{"compound": "Hf2NbCN2", "space_group": "P3m1", "method": "DFT-LDA", "DOS within ~0.2 eV of EF [states/eV per atom]": 0.292}
{"compound": "CoB", "space_group": "Pm-3m", "method": "DFT (PBEsol)", "remark": "without LO-TO splitting", "top zone-centre optical mode [cm^-1]": 366}
{"compound": "TiInN2", "space_group": "P4/mmm", "system": "periodic 1/1 multilayer", "method": "DFT (PBE)", "volume per atom [Å³ per atom]": 11.6}
{"compound": "NbAs", "space_group": "P63/mmc", "method": "BLYP", "DOS within ~0.2 eV of EF [states/eV per atom]": 0.680, "mean carrier speed at the Fermi energy [10⁵ m/s]": 2.370}
{"compound": "YPd2Si2", "space_group": "I4/mmm", "method": "LAK", "DOS within ~0.2 eV of EF [states/eV per atom]": 0.472}
{"compound": "Cu", "space_group": "Fm-3m", "system": "-1.6% biaxial strain in the (001) plane", "method": "WC", "DOS within ~0.2 eV of EF [states/eV per atom]": 0.296, "mean carrier speed at the Fermi energy [10⁵ m/s]": 10.92, "directionally averaged bare plasma frequency [eV]": 9.142, "Drude ħω_p (ab-plane component) [eV]": 9.130, "ħω_p,c [eV]": 9.168, "bulk resistivity × MFP, directional mean [10⁻¹⁶ Ω m²]": 6.454, "expt.": "unstrained Cu (Fm-3m): plasma energy 9 eV (approximate, Drude plasma energy), plasma energy 8.7 eV (Drude fit with constant interband permittivity), plasma energy 9.3 eV (bulk, Drude parameter)"}
{"compound": "Heusler TiCu2In", "space_group": "Fm-3m", "method": "DFT-LDA", "volume per atom [Å³ per atom]": 14.1, "expt.": "volume 15.05 Å³/atom (diffraction)"}
{"compound": "BeZn3S4", "space_group": "P-43m", "method": "DFT (PBE)", "volume per atom [Å³ per atom]": 18.6}
{"compound": "K2Se", "space_group": "Fm-3m", "system": "on the lattice of K2S", "method": "HSE06@PBE", "calculated VBM–CBM gap [eV]": 3.32}
{"compound": "Al2AsN", "space_group": "P-4m2", "method": "DFT (PBEsol)", "ρ [g/cm³]": 3.804, "average nearest-neighbor distance [Å]": 2.082, "mean interatomic distance between arsenic and its 4 nearest neighbouring atoms [Å]": 2.383, "mean interatomic distance between nitrogen and its 4 nearest neighbouring atoms [Å]": 1.981}
{"compound": "B1 InP", "method": "DFT (PBEsol)", "remark": "doubtful", "electrical resistivity at 300 K [micro-ohm cm]": 26.4}
{"compound": "HfSiC2", "space_group": "R3m", "system": "(0001)-plane biaxial strain: +1.2%", "method": "SCAN", "remark": "doubtful", "CBM effective mass [m_e]": 0.53}